Relaxed structures from a DFT study of interstitial Al in C (Fd-3m)

They can include metastable forms and reference structures, such as a clean host or a free molecule. Learned potentials proposed many of the starting structures, and made any amorphous part.

A periodic cell (AlC128, charge -2, net moment 1 μB), relaxed in r2SCAN with forces of up to 0.42 eV/Å left:
129
Lattice="7.1195 -7.1195 0 7.1195 0 7.1195 0 -7.1195 7.1195" pbc="T T T"
C 6.66 -5.767 1.335
C 4.859 -3.939 1.259
C 3.102 -2.183 1.295
C 1.327 -0.425 1.315
C 3.88 -4.734 2.08
C 7.58 -8.483 2.192
C 5.83 -6.747 2.244
C 2.174 -3.067 2.178
C 6.727 -7.678 3.038
C 3.039 -3.902 3.005
C 6.743 -3.871 2.984
C 4.865 -2.146 3.043
C 8.407 -5.766 3.107
C 1.331 -2.21 3.084
C 3.101 -0.414 3.091
C 5.256 -6.186 3.472
Al 5.054 -4.426 3.512
C 3.888 -2.972 3.828
C 7.536 -6.771 3.934
C 7.573 -10.236 3.983
C 5.777 -8.53 3.986
C 9.33 -8.43 3.988
C 4.031 -6.771 4.041
C 2.248 -4.867 3.964
C 6.308 -6.213 4.543
C 3.124 -2.206 4.84
C 6.678 -9.373 4.876
C 4.812 -7.716 4.938
C 8.436 -7.558 4.863
C 3.159 -5.77 4.869
C 10.212 -5.765 4.874
C 1.356 -3.998 4.867
C 8.47 -3.927 4.884
C 6.667 -2.192 4.881
C 4.886 -0.422 4.875
C 6.437 -4.965 5.079
C 5.263 -4.239 5.284
C 9.374 -10.229 5.748
C 7.572 -11.999 5.762
C 5.778 -10.239 5.769
C 3.962 -8.511 5.787
C 7.568 -8.463 5.758
C 11.119 -8.435 5.76
C 5.701 -6.846 5.767
C 2.235 -6.647 5.758
C 9.31 -6.645 5.755
C 4.061 -4.93 5.84
C 7.582 -4.691 5.846
C 5.83 -3.048 5.882
C 8.473 -9.341 6.639
C 6.667 -7.58 6.641
C 8.416 -5.737 6.633
C 10.221 -3.98 6.642
C 6.675 -11.118 6.655
C 4.881 -9.343 6.652
C 3.109 -7.556 6.657
C 10.225 -7.537 6.651
C 1.342 -5.766 6.654
C 4.891 -5.846 6.696
C 12.006 -5.766 6.659
C 3.147 -4.004 6.651
C 4.896 -2.184 6.676
C 8.456 -2.183 6.662
C 6.67 -0.416 6.66
C 6.746 -3.871 6.795
C 7.556 -13.764 7.55
C 9.356 -11.993 7.535
C 3.996 -10.195 7.514
C 7.574 -10.216 7.528
C 11.13 -10.218 7.548
C 2.216 -8.414 7.537
C 5.784 -8.435 7.528
C 9.346 -8.436 7.538
C 7.549 -6.649 7.524
C 9.318 -4.875 7.525
C 5.767 -11.995 7.551
C 12.895 -8.421 7.562
C 4 -6.679 7.564
C 11.118 -6.647 7.556
C 5.809 -4.883 7.577
C 7.588 -3.046 7.611
C 8.468 -11.114 8.417
C 6.681 -9.289 8.389
C 10.237 -9.332 8.435
C 4.89 -7.541 8.426
C 8.462 -7.53 8.422
C 3.106 -5.773 8.44
C 6.681 -5.769 8.446
C 10.232 -5.728 8.425
C 4.896 -4 8.442
C 8.449 -3.967 8.436
C 12.017 -7.544 8.457
C 6.682 -2.2 8.451
C 5.816 -10.137 9.247
C 9.32 -13.764 9.333
C 7.552 -11.966 9.312
C 11.111 -12.002 9.328
C 9.337 -10.213 9.321
C 12.903 -10.233 9.326
C 3.999 -8.398 9.293
C 7.569 -8.415 9.305
C 11.124 -8.448 9.327
C 5.781 -6.657 9.325
C 9.362 -6.643 9.319
C 7.572 -4.878 9.328
C 10.214 -11.117 10.216
C 12.006 -9.368 10.212
C 8.463 -9.296 10.211
C 10.251 -7.552 10.218
C 6.675 -7.541 10.212
C 4.887 -5.769 10.216
C 8.471 -5.763 10.212
C 6.678 -4.001 10.217
C 11.109 -13.771 11.105
C 9.309 -11.994 11.119
C 12.9 -12.006 11.105
C 7.567 -10.175 11.076
C 11.105 -10.239 11.106
C 5.769 -8.428 11.099
C 9.348 -8.427 11.095
C 7.569 -6.651 11.101
C 12.006 -11.122 11.994
C 10.215 -9.344 11.999
C 8.462 -7.536 11.992
C 6.677 -5.769 11.996
C 12.896 -13.772 12.886
C 11.109 -12.001 12.883
C 9.343 -10.196 12.875
C 7.562 -8.418 12.882

A periodic cell (AlC128, charge -1), relaxed in r2SCAN with forces of up to 0.45 eV/Å left:
129
Lattice="7.1195 -7.1195 0 7.1195 0 7.1195 0 -7.1195 7.1195" pbc="T T T"
C 6.661 -5.768 1.337
C 4.857 -3.943 1.256
C 3.104 -2.186 1.3
C 1.33 -0.426 1.317
C 3.873 -4.746 2.068
C 7.583 -8.482 2.195
C 5.83 -6.752 2.241
C 2.184 -3.067 2.186
C 6.729 -7.679 3.041
C 3.049 -3.917 3.014
C 6.769 -3.879 3.001
C 4.883 -2.145 3.047
C 8.414 -5.767 3.105
C 1.334 -2.213 3.085
C 3.104 -0.417 3.092
C 5.249 -6.199 3.47
Al 5.069 -4.453 3.451
C 7.54 -6.765 3.933
C 3.933 -2.993 3.858
C 7.575 -10.238 3.984
C 5.779 -8.529 3.99
C 9.337 -8.436 3.984
C 4.026 -6.779 4.044
C 2.249 -4.87 3.969
C 6.301 -6.205 4.535
C 6.679 -9.374 4.877
C 4.814 -7.716 4.943
C 8.44 -7.563 4.864
C 3.154 -5.781 4.871
C 10.213 -5.761 4.872
C 1.357 -4 4.87
C 8.468 -3.916 4.874
C 3.132 -2.208 4.851
C 6.668 -2.186 4.882
C 4.888 -0.417 4.875
C 6.377 -4.939 5.045
C 5.239 -4.233 5.303
C 9.374 -10.23 5.749
C 9.306 -6.643 5.747
C 7.572 -12.001 5.763
C 5.779 -10.241 5.77
C 3.962 -8.512 5.791
C 7.567 -8.465 5.758
C 11.119 -8.428 5.763
C 5.699 -6.839 5.779
C 2.232 -6.653 5.762
C 4.047 -4.941 5.832
C 7.557 -4.665 5.813
C 5.825 -3.033 5.894
C 8.473 -9.34 6.64
C 6.666 -7.582 6.643
C 8.393 -5.734 6.609
C 10.218 -3.979 6.64
C 6.677 -11.12 6.656
C 4.881 -9.345 6.652
C 3.109 -7.558 6.66
C 10.222 -7.532 6.65
C 4.89 -5.85 6.703
C 1.342 -5.767 6.656
C 12.005 -5.766 6.658
C 3.145 -4.001 6.651
C 4.891 -2.175 6.683
C 8.457 -2.181 6.665
C 6.67 -0.414 6.663
C 6.739 -3.866 6.792
C 5.768 -11.997 7.55
C 9.357 -11.995 7.536
C 3.996 -10.194 7.516
C 7.574 -10.217 7.528
C 2.218 -8.415 7.542
C 5.782 -8.441 7.531
C 9.346 -8.434 7.536
C 7.543 -6.647 7.518
C 9.305 -4.872 7.513
C 7.558 -13.766 7.552
C 11.128 -10.216 7.551
C 12.897 -8.418 7.565
C 3.997 -6.682 7.57
C 11.116 -6.646 7.554
C 5.806 -4.882 7.58
C 7.588 -3.045 7.611
C 8.472 -11.111 8.415
C 6.687 -9.294 8.394
C 10.236 -9.329 8.434
C 4.895 -7.545 8.431
C 8.461 -7.528 8.417
C 3.107 -5.772 8.441
C 6.681 -5.769 8.445
C 10.22 -5.734 8.415
C 4.895 -3.999 8.443
C 8.45 -3.968 8.439
C 12.015 -7.545 8.456
C 6.682 -2.2 8.454
C 9.324 -13.766 9.333
C 7.566 -11.971 9.308
C 11.113 -12.002 9.33
C 9.341 -10.212 9.32
C 12.903 -10.233 9.327
C 5.815 -10.138 9.255
C 3.999 -8.402 9.298
C 7.572 -8.411 9.305
C 11.124 -8.449 9.328
C 5.783 -6.656 9.327
C 9.359 -6.645 9.316
C 7.573 -4.879 9.329
C 10.217 -11.116 10.216
C 12.008 -9.366 10.213
C 8.467 -9.29 10.206
C 10.249 -7.553 10.217
C 6.679 -7.537 10.212
C 4.889 -5.769 10.218
C 8.472 -5.764 10.212
C 6.679 -4 10.218
C 11.109 -13.77 11.105
C 9.31 -11.992 11.115
C 12.901 -12.004 11.106
C 7.58 -10.162 11.074
C 11.107 -10.237 11.106
C 5.775 -8.42 11.101
C 9.349 -8.426 11.095
C 7.571 -6.65 11.102
C 12.005 -11.121 11.995
C 10.216 -9.343 11.998
C 8.461 -7.538 11.992
C 6.678 -5.768 11.995
C 12.898 -13.77 12.887
C 11.108 -11.999 12.883
C 9.341 -10.194 12.876
C 7.561 -8.417 12.886

A periodic cell (AlC128, charge -3), relaxed in r2SCAN with forces of up to 0.44 eV/Å left:
129
Lattice="7.1195 -7.1195 0 7.1195 0 7.1195 0 -7.1195 7.1195" pbc="T T T"
C 6.657 -5.767 1.334
C 4.863 -3.936 1.26
C 3.101 -2.183 1.294
C 1.326 -0.426 1.316
C 3.891 -4.727 2.09
C 7.578 -8.484 2.193
C 5.83 -6.749 2.246
C 2.173 -3.068 2.178
C 6.726 -7.678 3.039
C 3.042 -3.897 3.006
C 6.736 -3.858 2.961
C 4.858 -2.145 3.041
C 8.398 -5.763 3.113
C 1.331 -2.21 3.084
C 3.099 -0.413 3.092
C 5.259 -6.187 3.473
Al 5.076 -4.423 3.534
C 3.873 -2.96 3.816
C 7.531 -6.774 3.939
C 7.573 -10.236 3.983
C 5.774 -8.529 3.986
C 9.328 -8.428 3.991
C 4.034 -6.768 4.042
C 2.251 -4.865 3.963
C 6.311 -6.212 4.554
C 3.125 -2.208 4.837
C 6.678 -9.371 4.875
C 4.808 -7.72 4.938
C 8.432 -7.556 4.864
C 3.158 -5.766 4.872
C 10.213 -5.764 4.875
C 1.356 -3.998 4.868
C 8.478 -3.933 4.889
C 6.667 -2.205 4.88
C 4.887 -0.425 4.874
C 6.464 -4.962 5.079
C 5.263 -4.241 5.277
C 7.57 -11.999 5.761
C 5.778 -10.238 5.767
C 9.374 -10.228 5.751
C 3.96 -8.512 5.785
C 7.567 -8.46 5.757
C 11.119 -8.439 5.76
C 5.7 -6.849 5.756
C 2.233 -6.647 5.758
C 9.313 -6.641 5.762
C 7.583 -4.701 5.848
C 4.052 -4.929 5.856
C 5.828 -3.058 5.872
C 4.881 -9.341 6.649
C 8.472 -9.341 6.637
C 6.668 -7.572 6.637
C 8.435 -5.734 6.647
C 10.225 -3.978 6.645
C 6.675 -11.116 6.654
C 3.107 -7.555 6.657
C 10.227 -7.537 6.651
C 1.34 -5.767 6.654
C 4.885 -5.845 6.692
C 12.008 -5.767 6.658
C 3.144 -4.008 6.656
C 4.895 -2.189 6.674
C 8.457 -2.186 6.661
C 6.67 -0.42 6.659
C 6.745 -3.878 6.79
C 5.767 -11.995 7.55
C 9.349 -11.991 7.539
C 3.999 -10.193 7.514
C 7.573 -10.211 7.526
C 11.129 -10.22 7.548
C 2.216 -8.415 7.536
C 5.785 -8.429 7.522
C 9.346 -8.436 7.538
C 7.552 -6.645 7.522
C 9.329 -4.877 7.533
C 7.554 -13.766 7.55
C 12.895 -8.425 7.561
C 3.998 -6.677 7.563
C 11.121 -6.647 7.559
C 5.811 -4.884 7.57
C 7.585 -3.052 7.607
C 8.462 -11.113 8.419
C 6.68 -9.278 8.383
C 10.236 -9.332 8.435
C 4.89 -7.538 8.424
C 8.463 -7.528 8.422
C 3.102 -5.772 8.44
C 6.681 -5.768 8.441
C 10.242 -5.723 8.435
C 4.895 -4.004 8.441
C 8.45 -3.966 8.436
C 12.019 -7.546 8.457
C 6.683 -2.204 8.45
C 5.821 -10.131 9.234
C 9.315 -13.761 9.335
C 7.543 -11.963 9.311
C 11.11 -12.002 9.328
C 9.336 -10.214 9.322
C 12.902 -10.236 9.324
C 3.998 -8.396 9.291
C 7.57 -8.413 9.305
C 11.123 -8.448 9.328
C 5.782 -6.656 9.323
C 9.364 -6.642 9.321
C 7.574 -4.879 9.326
C 10.212 -11.121 10.216
C 12.006 -9.369 10.212
C 8.461 -9.299 10.211
C 10.251 -7.55 10.221
C 6.674 -7.542 10.211
C 4.887 -5.77 10.216
C 8.472 -5.761 10.214
C 6.678 -4.002 10.216
C 11.108 -13.771 11.107
C 9.308 -11.994 11.12
C 12.9 -12.006 11.104
C 7.563 -10.188 11.077
C 11.103 -10.239 11.104
C 5.769 -8.432 11.099
C 9.347 -8.428 11.095
C 7.569 -6.652 11.1
C 12.005 -11.122 11.994
C 10.215 -9.344 12.002
C 8.459 -7.539 11.992
C 6.677 -5.77 11.995
C 12.897 -13.774 12.886
C 11.108 -12.001 12.884
C 9.347 -10.197 12.875
C 7.56 -8.424 12.88

A periodic cell (AlC128, net moment 1 μB), relaxed in r2SCAN with forces of up to 0.31 eV/Å left:
129
Lattice="7.1195 -7.1195 0 7.1195 0 7.1195 0 -7.1195 7.1195" pbc="T T T"
C 6.668 -5.773 1.332
C 4.884 -3.957 1.267
C 3.109 -2.191 1.302
C 1.332 -0.43 1.319
C 3.879 -4.759 2.068
C 7.583 -8.485 2.196
C 5.825 -6.759 2.22
C 2.199 -3.078 2.184
C 6.721 -7.677 3.039
C 3.063 -3.933 3.045
C 6.788 -3.879 2.999
C 4.884 -2.139 3.049
C 8.415 -5.766 3.1
C 1.339 -2.22 3.09
C 3.103 -0.416 3.092
C 5.191 -6.173 3.408
Al 5.108 -4.369 3.505
C 7.523 -6.749 3.922
C 3.924 -2.979 3.868
C 7.575 -10.24 3.985
C 5.775 -8.528 3.985
C 9.33 -8.429 3.983
C 4.008 -6.782 4.037
C 2.246 -4.88 3.978
C 6.278 -6.17 4.508
C 6.679 -9.371 4.876
C 4.816 -7.715 4.931
C 8.427 -7.554 4.861
C 3.152 -5.784 4.875
C 10.213 -5.762 4.871
C 1.356 -4 4.874
C 8.471 -3.917 4.875
C 3.123 -2.2 4.857
C 6.671 -2.185 4.886
C 4.888 -0.418 4.875
C 6.371 -4.925 5.052
C 5.235 -4.223 5.33
C 9.304 -6.641 5.744
C 7.572 -12.004 5.763
C 5.78 -10.244 5.768
C 9.37 -10.227 5.752
C 3.963 -8.515 5.789
C 7.563 -8.46 5.755
C 11.118 -8.427 5.764
C 5.69 -6.826 5.761
C 2.232 -6.657 5.765
C 4.042 -4.939 5.839
C 7.559 -4.664 5.816
C 5.829 -3.026 5.907
C 8.469 -9.337 6.639
C 6.664 -7.575 6.632
C 10.218 -7.534 6.646
C 8.398 -5.736 6.614
C 10.221 -3.982 6.641
C 6.681 -11.119 6.654
C 4.885 -9.351 6.655
C 3.111 -7.561 6.66
C 1.342 -5.769 6.656
C 4.889 -5.849 6.705
C 12.007 -5.768 6.655
C 3.142 -4 6.652
C 4.89 -2.173 6.687
C 8.46 -2.183 6.668
C 6.671 -0.417 6.662
C 6.743 -3.866 6.799
C 5.778 -12.006 7.546
C 9.358 -11.996 7.535
C 3.994 -10.204 7.524
C 7.576 -10.217 7.527
C 2.221 -8.419 7.543
C 5.781 -8.437 7.527
C 9.344 -8.436 7.535
C 11.117 -6.652 7.546
C 7.542 -6.646 7.516
C 9.309 -4.867 7.516
C 7.561 -13.772 7.55
C 11.128 -10.217 7.552
C 12.897 -8.421 7.564
C 3.996 -6.683 7.57
C 5.806 -4.882 7.582
C 7.593 -3.046 7.615
C 8.475 -11.112 8.412
C 6.69 -9.291 8.389
C 10.234 -9.333 8.432
C 12.011 -7.553 8.446
C 4.896 -7.544 8.43
C 8.457 -7.532 8.413
C 3.108 -5.773 8.441
C 6.68 -5.77 8.446
C 10.219 -5.754 8.413
C 4.895 -4.001 8.445
C 8.454 -3.972 8.443
C 6.683 -2.202 8.456
C 9.325 -13.768 9.332
C 7.573 -11.973 9.303
C 11.113 -12.004 9.33
C 9.342 -10.214 9.32
C 12.903 -10.235 9.327
C 5.825 -10.136 9.257
C 11.12 -8.454 9.324
C 3.999 -8.402 9.298
C 7.572 -8.413 9.306
C 5.783 -6.657 9.328
C 9.352 -6.652 9.317
C 7.573 -4.881 9.331
C 10.218 -11.118 10.215
C 12.005 -9.369 10.211
C 8.47 -9.291 10.206
C 10.24 -7.561 10.212
C 6.679 -7.538 10.212
C 4.889 -5.77 10.218
C 8.47 -5.768 10.213
C 6.679 -4.002 10.218
C 11.109 -13.771 11.106
C 9.311 -11.993 11.114
C 12.902 -12.006 11.106
C 7.588 -10.159 11.078
C 11.107 -10.239 11.105
C 5.778 -8.421 11.104
C 9.347 -8.43 11.097
C 7.571 -6.652 11.103
C 12.006 -11.123 11.993
C 10.217 -9.346 11.997
C 8.461 -7.54 11.993
C 6.678 -5.77 11.995
C 12.899 -13.772 12.886
C 11.11 -12.001 12.883
C 9.342 -10.196 12.878
C 7.565 -8.418 12.889
